Computed values

Calculations on Hf3O8Zr (I-42m) with DFT-PBE yield a V/N of 11 Å³ per atom.
With PET-OMat-S+D3(BJ) (machine-learned potential), we obtain for a neutral Zn vacancy (site 2 of 3) in CdHgZn3S5 (Cm) (30-atom cell, from the pure elements) an E_f of 3.8 eV.
With DFT-PBE, we obtain for HfVSe2Te2 (Pm) (remark: doubtful: it includes the strain energy of another functional's geometry) a formation enthalpy of -0.8 eV per atom.
Calculations on rhombohedral Sb2Se3 (R-3m) with PBE+D3(BJ) yield a lattice parameter a of 4.027 Å and a c of 28.03 Å. Experiment gives Sb2Se3 (R-3m) a = 4.02 Å (film, 15 nm, RHEED).
With PET-OMat-S (machine-learned potential), we obtain for SeSn2Te (R-3m) a V/N of 30 Å³ per atom.
With vdW-DF2, we obtain for cubic BaTiO3 (Pm-3m) a calculated Eg of 1.6 eV. As measured, it has a band gap of 3.41 eV (thermal gap from high-temperature equilibrium conductivity (above 600 C), conductivity minimum vs PO2).
Calculations on Pb substituting for Ti in NaO2Ti (R3m) (1 in 7) with r2SCAN+rVV10 yield a density of states within about 0.4 eV of the Fermi energy of 0.333 states/eV per atom.
Calculations on As2AuCo (P-3m1) with DFT-PBE yield a density of states within about 0.4 eV of the Fermi energy of 0.677 states/eV per atom.
With DFT-PBEsol, we obtain for a (0001)-oriented C40 Si2Ta surface (P6422) (6.6 Å film) an electron work function of 4.3 eV. Measurements on Si2Ta (P6222) find a work function of 4.71 eV (298 K).
Calculations on a neutral Cu-site vacancy in Al6Cu (C2/m) (35-atom cell, Al-rich) with DFT-PBE (remark: doubtful: it includes the strain energy of another functional's geometry) yield an E_f of 0.6 eV.
With PBE+D3(BJ), we obtain for Bi substituting for Cd in CdH2O2 (P-3m1) (1 in 9) a calculated largest energy gap near the Fermi level of 1.794 eV and a calculated energy of the lowest unoccupied state relative to the highest occupied state of 0.000 eV. As measured, CdH2O2 (P-3m1) has a band gap of 4.45 eV (nanostructure, 40 nm, optical absorption).
Calculations on La substituting for Ti in half-Heusler NiSnTi (F-43m) (1 in 8) with PET-OMat-S (machine-learned potential) yield a ΔE_sub of 0.8 eV.
With DFT-PBEsol, we obtain for a (100)-oriented Al3Co2 surface (C2/m) (11.1 Å film) an E_surf of 1.5 J/m².
With PET-OMAD-S (machine-learned potential), we obtain for Zn substituting for Ag in Cs2YAgCl6 (Fm-3m) (1 in 4) a ΔE_sub of 0.1 eV.
With DFT (LDA), we obtain for neutral interstitial Si in Ge3Si5 (Amm2) (under +4.5% of biaxial strain in the (001) plane, 32-atom cell, Ge-rich) (remark: doubtful: it includes the strain energy of another functional's geometry) an E_f of 2.5 eV.
Calculations on Al4Co3 (C2/m) with DFT-PBEsol yield a V/N of 14 Å³ per atom.